Simulation summary

According to PBEsol, the (010) surface of K2CdSbH [P21/m] (9.6 Å film) has an E_surf of 0.3 J m-2.
According to SCAN+rVV10, the (100) surface of B2 Ir1 Pt2 [No. 12] (12.1 Å thick film) (remark: doubtful: it includes the strain energy of another functional's geometry) has an E_surf of 2.3 J m-2.
At the PBEsol level, Au1 Ga1 Sc1 [No. 194] shows an incompressibility of 110 GPa.
According to HSE06, Pt17 Si9 Zn1 [No. 8] has a mean density of states in a window of roughly ±0.4 eV centred on EF of 0.097 states/eV per atom.
According to TM, Ta7BiGa4C4 [P-6m2] (middle pair) has a mean density of states in a window of roughly ±0.4 eV centred on EF of 0.385 states/eV per atom.
According to PBEsol, the (100) surface of Ba1 Pt2 Zn4 [No. 136] (3.9 Å thick film) has a mean density of states in a window of roughly ±0.2 eV centred on EF of 0.253 states/eV per atom.
At the LDA level, the neutral point defect V(Ga) (site 5 of 5) in Al1 As2 Ga5 Sb4 [No. 8] (supercell size: 36 atoms, reference: pure elements) (remark: doubtful: it includes the strain energy of another functional's geometry) shows a formation energy E_f of 2.0 eV.
According to r²SCAN, Hf3Si2 [P4/mbm] has a cell length a of 6.999 Å, a c lattice constant of 3.661 Å, a ρ of 10.96 g cm⁻³, a ⟨dNN⟩ of 2.621 Å and a minimum atomic pair distance r_min of 2.448 Å. In experiments on it, a = 6.982 Å (powder, Debye-Scherrer X-ray diffraction) and the density is 10.92 g/cm³ (U3Si2 type).